Compound & Space group & measured & Functional & Atomic volume [Å3/atom] \\
\hline
ZrB12 & Fm-3m & volume 7.81 Å³/atom (140 K, diffraction) & vdW-DF3-opt2 & 8 \\
tetragonal TiRh & - & volume 14.95 Å³/atom (diffraction) & B3LYP & 15 \\
orpiment (As2S3) & P21/c & volume 23.38 Å³/atom (diffraction) & DFT-r2SCAN & 26 \\
A15 Cr3Si & - & volume 11.81 Å³/atom (diffraction) & DFT-PBE & 11 \\
orthorhombic PdS2 & - & volume 18.99 Å³/atom (diffraction) & PET-MAD (a learned potential that was trained on r²SCAN), at its own relaxed structure and not DFT's & 20 \\
CeRhAs & Pnma & volume 19.92 Å³/atom (diffraction) & r²SCAN+D4 & 20 \\
B2 TiOs & Pm-3m & volume 14.47 Å³/atom (diffraction) & vdW-DF3-opt2 & 15 \\
Ba2YInSe5 & Cmc21 & volume 29.37 Å³/atom (153 K, diffraction) & DFT-PBE & 31 \\
CdI2-type SnSe2 & - & volume 25.64 Å³/atom (diffraction) & DFT-PBE & 30 \\
CuAl2O4 spinel & - & volume 9.33 Å³/atom (diffraction) & vdW-DF-cx & 10 \\
CaPtO3 & Cmcm & volume 11.40 Å³/atom (diffraction) & r²SCAN+D4 & 11 \\
WB4 & P63/mmc & - & vdW-DF-cx & 8 \\
B19 TiPt & Pmma & TiPt (Pm-3m): volume 16.26 Å³/atom (diffraction) & BLYP & 16 \\
laurite (RuS2) & - & volume 14.72 Å³/atom (diffraction) & MACE-MPA-0 (a learned potential that was trained on PBE), at its own relaxed structure and not DFT's & 15 \\
h-HoMnO3 & - & volume 12.43 Å³/atom (diffraction) & rVV10 & 13 \\
MnPd & Pm-3m & volume 15.63 Å³/atom (diffraction) & DFT-r2SCAN & 15 \\
filled skutterudite CeRu4P12 & - & - & r²SCAN+rVV10 & 15 \\
1T-ZrS2 & - & - & SCAN & 24 \\
dolomite CaMg(CO3)2 & R-3 & volume 10.67 Å³/atom (diffraction) & rev-vdW-DF2 & 11 \\
orthorhombic I & - & volume 41.15 Å³/atom (100 K, diffraction) & r²SCAN0 & 45 \\
L12 ScAl3 & - & - & PET-OMATPES (a learned potential that was trained on r²SCAN), at its own relaxed structure and not DFT's & 17 \\
Cs2SnI6 & Fm-3m & volume 43.67 Å³/atom (293 K, diffraction) & DFT-PBE & 49 \\
K2B4O7 & P-1 & volume 11.92 Å³/atom (diffraction) & vdW-DF3-opt2 & 12 \\
Pd2Al & Pnma & - & DFT (LDA) & 14 \\